Simulation summary

Ba2Sr2Se3Te (space group Pmmm), -2% biaxial strain in the (001) plane by hybrid DFT (HSE06) → lattice constant a 4.566 Å, lattice constant b 6.420 Å, lattice constant c 9.478 Å, density 4.867 g/cm³, mean distance to the nearest neighbour 3.208 Å, shortest distance from Ba to its first shell of neighbours 3.204 Å
MgScAl6 (space group P4/mmm), (001) biaxial strain, ε = -1% by DFT (r2SCAN) → lattice constant a 5.736 Å, density 2.836 g/cm³, mean distance to the nearest neighbour 2.861 Å, strain normal to the (001) plane 0.468 %
TiPtGe2 (space group Pmc2_1), under uniaxial strain of -3% in the [010] direction by DFT (PBEsol) → lattice constant a 3.443 Å, lattice constant b 6.240 Å, lattice constant c 6.070 Å, density 9.886 g/cm³, mean distance to the nearest neighbour 2.547 Å, shortest distance from Ge to its first shell of neighbours 2.515 Å
Cu2C3S3 (space group P-1) by DFT (r2SCAN) → lattice constant a 3.876 Å, lattice constant b 8.234 Å, lattice constant c 8.316 Å, density 3.658 g/cm³, mean distance to the nearest neighbour 1.742 Å, shortest distance from S to its first shell of neighbours 1.744 Å
In2CoNiSb2 (space group R3m) by DFT (r2SCAN) → lattice constant a 4.368 Å, lattice constant c 21.42 Å, density 8.318 g/cm³, mean distance to the nearest neighbour 2.659 Å
ScNi2 (space group Fd-3m), pressure: 5 GPa by DFT (r2SCAN) → lattice constant a 6.786 Å, density 6.902 g/cm³, mean distance to the nearest neighbour 2.537 Å, shortest distance from Ni to its first shell of neighbours 2.399 Å, longest distance from Ni to its first shell of neighbours 2.399 Å, change in volume -2.996 % [observed: ScNi2 (Fd-3m) at ambient pressure: a = 6.906 Å (diffraction)]
MnGaSn (space group I4/mmm), AFM, alternating (001) planes by DFT (PBEsol) → lattice constant a 4.070 Å, lattice constant c 12.14 Å, density 8.040 g/cm³, mean distance to the nearest neighbour 2.610 Å
Fe5Si (space group C2/m), ferromagnetic by DFT (r2SCAN) → lattice constant a 8.654 Å, lattice constant b 2.938 Å, lattice constant c 5.732 Å, density 7.384 g/cm³, mean distance to the nearest neighbour 2.440 Å, β of the conventional cell 108.5 °
C3S8 (space group P-1) by r²SCAN+D3(BJ) → lattice constant a 4.342 Å, lattice constant b 9.111 Å, lattice constant c 11.74 Å, density 2.154 g/cm³, mean distance to the nearest neighbour 1.744 Å, shortest distance from C to its first shell of neighbours 1.366 Å [observed: a = 4.42, b = 9.136, c = 11.762 Å (X-ray diffraction, on the paper's own axes)]
MnCo2Al3 (space group P4/mmm) by DFT (PBEsol) → lattice constant a 2.817 Å, lattice constant c 8.809 Å, density 6.028 g/cm³, mean distance to the nearest neighbour 2.458 Å
Pt3Se4 (space group R-3m) by rev-vdW-DF2 → lattice constant a 3.772 Å, lattice constant c 34.25 Å, density 10.64 g/cm³, mean distance to the nearest neighbour 2.494 Å
CoPtPdSi3 (space group P4mm), pressure: 15 GPa by DFT (r2SCAN) → lattice constant a 2.827 Å, lattice constant c 9.056 Å, density 10.20 g/cm³, mean distance to the nearest neighbour 2.467 Å, shortest distance from Co to its first shell of neighbours 2.353 Å, longest distance from Co to its first shell of neighbours 2.363 Å
monoclinic barium bismuth oxide (space group C2/m) by DFT (r2SCAN) → lattice constant a 10.65 Å, lattice constant b 6.156 Å, lattice constant c 6.214 Å, density 7.880 g/cm³, mean distance to the nearest neighbour 2.262 Å, β of the conventional cell 125.3 ° [observed: a = 4.354 Å (perovskite, pseudo-cubic cell parameter of monoclinic crystal, powder x-ray diffraction, on the paper's own axes); BaBiO3 (orthorhombic): density 7.88 g/cm³]
Ta2W4Mo (space group R-3m), under uniaxial strain of -2.4% in the [0001] direction by DFT (r2SCAN) → lattice constant a 4.548 Å, lattice constant c 19.09 Å, density 17.38 g/cm³, mean distance to the nearest neighbour 2.698 Å, shortest distance from Mo to its first shell of neighbours 2.698 Å, longest distance from Mo to its first shell of neighbours 2.776 Å
W4ReMo3Sn4 (space group Amm2) by DFT (r2SCAN) → lattice constant a 4.499 Å, lattice constant b 4.499 Å, lattice constant c 21.99 Å, density 12.57 g/cm³, mean distance to the nearest neighbour 2.736 Å, shortest distance from Re to its first shell of neighbours 2.663 Å
Co2SbAsO6 (space group Cmcm) by PBE+U → lattice constant a 8.013 Å, lattice constant b 12.55 Å, lattice constant c 5.386 Å